formula, symmetry, case, functional, remark, result, measured
PbSb2Te4, "R-3m, #166", -, r²SCAN+rVV10, -, density ρ 6.87 g cm⁻³; ΔE vs. competing phases 7 meV atom⁻¹; E_coh per atom 2.90 eV per atom, -
LaNi3Cu2Ge3, "Cmcm, #63", -, r²SCAN, -, magnetization M 0.00 Bohr magnetons per atom, -
SmPtIn, "P-62m, #189", -, GGA-PBE, 4f moments left out, magnetization M 0.00 Bohr magnetons per atom, -
Na3O(CN), R3m, -, r²SCAN, -, magnetization M 0.00 Bohr magnetons per atom, -
BaCoS2, P21/m, -, r²SCAN+rVV10, -, heat of formation -1.44 eV per atom, -
LaPtSi3, I4mm, -, r²SCAN, -, computed Eg 0.00 eV, -
Sr4Fe4O11, "C2/m, #12", -, r²SCAN+U, -, volume per atom 12.3 Å^3/atom, Sr4Fe4O11 (Cmmm): volume 12.17 Å³/atom (diffraction)
aluminium orthoborate, "C2/m, #12", -, r²SCAN, -, volume per atom 7.5 Å^3/atom, AlBO3 (R-3c): volume 7.91 Å³/atom (diffraction)
Sr7Fe2O10, "I4/mmm, #139", -, r²SCAN+U, -, volume per atom 15.5 Å^3/atom, -
CoMnO2, "P2_1/c, #14", -, HSE06, -, maximum local moment m_max 3.98 μB; μ0M 0.00 T; E(lowest non-FM order) − E(FM) -115 meV per magnetic atom, -
Mn2NiGe, "P4/mmm, #123", -, r²SCAN, -, ΔE vs. competing phases 36 meV atom⁻¹; total DOS at the Fermi energy 0.57 per eV per atom, -
anti-Ruddlesden–Popper Ba4As2O, "I4/mmm, #139", -, GGA-PBE, -, magnetization M 0.00 Bohr magnetons per atom, -
RbCuC2, "P4_2/mmc, #131", -, r²SCAN, -, magnetization M 0.00 Bohr magnetons per atom, -
Rb7Mn8F23, Amm2, -, r²SCAN+U, -, heat of formation -3.00 eV per atom, -
PBrCl3, "Cm, #8", -, r²SCAN+D4, -, density ρ 2.34 g cm⁻³; ΔE vs. competing phases 39 meV atom⁻¹, -
KCo4Se4, "I4/mmm, #139", -, r²SCAN, -, magnetization M 0.00 Bohr magnetons per atom, -
HgAuTeCl, "P2_1/m, #11", -, r²SCAN+rVV10, -, volume per atom 28.6 Å^3/atom, -
magnesium sulphide, "Pm-3n, #223", -, GGA-PBE, -, density ρ 1.65 g cm⁻³; ΔE vs. competing phases 81 meV atom⁻¹; E_coh per atom 3.64 eV per atom, "MgS (Fm-3m): cohesive energy 739 kJ/mol (heats of formation); MgS (cubic, Fm-3m): density 2.68 g/cm³ (298 K)"
TlFeO2, "R3, #146", -, r²SCAN, -, volume per atom 18.0 Å^3/atom, -
CsGaS2-mC16, -, -, HSE06, -, computed minimum direct band gap 4.44 eV, -
Rh2CuSi, "Fm-3m, #225", compare: mixture, GGA-PBEsol, -, V0 (PBEsol) 12.34 Å^3/atom; PBEsol formation energy -0.580 eV per atom, -
Ti3Nb5, "Im-3m, #229", -, GGA-PBE, -, density ρ 7.15 g cm⁻³; ΔE vs. competing phases 51 meV atom⁻¹; E_coh per atom 6.30 eV per atom; total DOS at the Fermi energy 1.87 per eV per atom, -
NaCoCr2O8, "C2/m, #12", -, r²SCAN, -, density ρ 3.50 g cm⁻³; E_coh per atom 4.71 eV per atom, -
Mn3As2, "P4_2/mcm, #132", -, r²SCAN, -, maximum local moment m_max 4.02 μB; μ0M 0.00 T; E(lowest non-FM order) − E(FM) -449 meV per magnetic atom, "Mn3As2 (C2/m): ordered moment 4.48 μB (for Mn, give or take 0.13, the largest of four Mn sites, at 3 K, by neutron diffraction, on a powder), saturation moment per atom 0.1938 μB (magnetometry)"
CaLu2HfO6, "Pc, #7", spin-unpolarized, r²SCAN, -, computed Eg 5.48 eV, -
LiVSi2O6, "C2/c, #15", -, r²SCAN+U, -, ΔV/V0 on Li insertion (V0 = volume of the Li-free host) 1.6 %; average voltage for complete lithium deintercalation 3.42 V; average lithium binding energy Eb 3.42 eV per atom; E_hull of the fully Li-depleted phase (that phase excluded from the hull) 61 meV atom⁻¹; energy above hull after full Li removal 61 meV atom⁻¹, -
SmCuS2, P21/c, -, GGA-PBE, -, density ρ 5.90 g cm⁻³; ΔE vs. competing phases -26 meV atom⁻¹, -
Gd4Ga2O, "I4/mmm, #139", -, r²SCAN, -, heat of formation -1.22 eV per atom, -
LuIrBi, "F-43m, #216", -, GGA-PBE, -, density ρ 13.11 g cm⁻³; ΔE vs. competing phases 47 meV atom⁻¹; E_coh per atom 5.26 eV per atom; total DOS at the Fermi energy 0.81 per eV per atom, -
K2HfS3, "P6_3/mcm, #193", -, r²SCAN+rVV10, -, ΔE vs. competing phases 9 meV atom⁻¹, -
CaZrTeO6, P312, -, "an optimally tuned hybrid (PBE-based, with a spin-orbit correction)", -, computed Eg^dir − Eg (optimally tuned hybrid) 0.20 eV, -
BaZrTe3, "Cmcm, #63", -, r²SCAN+rVV10, -, volume per atom 33.6 Å^3/atom, -